Calculated properties

## tetragonal Y2HfGa2 (space group P4/mbm, #127), (1 0 0) facet, 10.9 Å thick film
GGA-PBEsol results
surface energy: 1.72 J/m²

## CoFe (space group P-3m1), Au substituting for Co (site 2 of 3), 1 in 18
GGA-PBEsol results
density of states within about 0.4 eV of the Fermi level: 0.808 states/eV per atom
spin polarisation near the Fermi level: -50.90 %
net spin moment of the cell: 76.91 μB
largest spin moment on one atom: 2.743 μB

## trigonal GdLa2O3 (space group P-3m1, #164), (10-10) facet, 9.2 Å thick film
HSEsol results
work function: 3.12 eV

## LiBaAlF6 (space group P312)
GGA-PBEsol results
remark: doubtful
hole mass (harmonic mean over directions): 3.139 m_e

## hexagonal VCoSi (space group P-62m, #189), neutral Va_Si (next to 3 Co and 6 V), periodic cell with 27 atoms
GGA-PBEsol results
mean outward shift of the defect site's first shell of neighbours: -0.162 Å
largest shift of a host atom: 0.253 Å

## Y4AsTe3 (space group I4/mmm), (100) surface, 6.0 Å film
r²SCAN results
work function: 3.18 eV

## orthorhombic SiP2 (space group Pnma), Se substituting for P (site 1 of 4), 1 in 32
r2SCAN+D3(BJ) results
calculated widest gap near the Fermi level: 1.233 eV
calculated gap between filled and empty levels: 0.000 eV
lab value: undoped SiP2 (Pnma): optical gap = 2.06 eV (5.5 K, A-exciton photoluminescence)

## Ba2LaTaO6 (space group R-3), Ir substituting for Ta, 1 in 4
GGA-PBEsol results
calculated widest gap near the Fermi level: 2.237 eV
calculated gap between filled and empty levels: 0.000 eV

## orthorhombic Y6Rh5Ga (space group Immm, #71), (0 0 1) facet, 21.7 Å thick film
HISS results
calculated band gap: 0.00 eV

## tetragonal ZrTi7Au2Ag2 (space group I4mm, #107)
GGA-PBEsol results
formation energy: -0.22 eV per atom

## VWFe2, (110) film, about 8 Å thick, with ruthenium in place of the outermost iron
HSE results
density of states within about 0.2 eV of the Fermi level: 0.500 states/eV per atom

## rhombohedral Sn3S4Se2 (space group R3, #146)
evGW0@r2SCAN results
calculated band gap: 2.26 eV

## IrGaGe2 (space group Cmcm)
GGA-PBEsol results
remark: without LO-TO splitting
highest zone-center phonon: 271 cm⁻¹

## SrO, (10-11) film, about 15 Å thick
HSE results
ionization energy: 5.26 eV

## trigonal ZrSn4S4Se6 (space group P3m1, #156), neutral Va_S (site 3 of 4), pure-element reservoirs, 45-atom supercell
rVV10 results
formation energy: 1.20 eV

## Pd2CuAl3 (space group P-3m1)
r²SCAN results
formation energy: -0.70 eV per atom

## Cu3In (space group P63/mmc), (0001) surface, 6.4 Å film
r²SCAN results
density of states within about 0.2 eV of the Fermi level: 0.393 states/eV per atom

## hexagonal Y2Cu2Te (space group P-6m2, #187), Ni_Cu (site 2 of 2), 1/12 substitution
GAM results
density of states within about 0.4 eV of the Fermi level: 0.635 states/eV per atom

## tetragonal Ni5GeSi (space group P4/mmm, #123), In_Ge, 1/4 substitution
HISS results
density of states within about 0.4 eV of the Fermi level: 0.205 states/eV per atom

## monoclinic ZrAsS (space group C2/m, #12), neutral Va_Zr, pure-element reservoirs, 30-atom supercell
r²SCAN results
formation energy: 6.51 eV

## tetragonal Cs8K2Cu2O4TeS (space group I4/mmm, #139)
GAM results
calculated band gap: 0.53 eV

## MnNi2Al3, (110) film, about 8 Å thick, with Zn for the outermost Al
DFT-LDA results
calculated band gap: 0.00 eV

## MoTlOCl4, sheet
GGA-PBEsol results
ionization energy: 5.91 eV

## Rb2PdO2 (space group Immm)
r²SCAN results
hole mass (harmonic mean over directions): 1.780 m_e